{"formula": "Ge₃MoN₃", "sg": "P4/nmm", "xc": "r²SCAN", "net moment [μB/atom]": 0.0}
{"formula": "MoLa₂O₆", "sg": "Ccce", "xc": "HSE", "calculated band gap [eV]": 4.0, "experiment": "MoLa2O6 (I-42m): band gap = 3.65 eV (powder, absorption edge from reflection spectrum)"}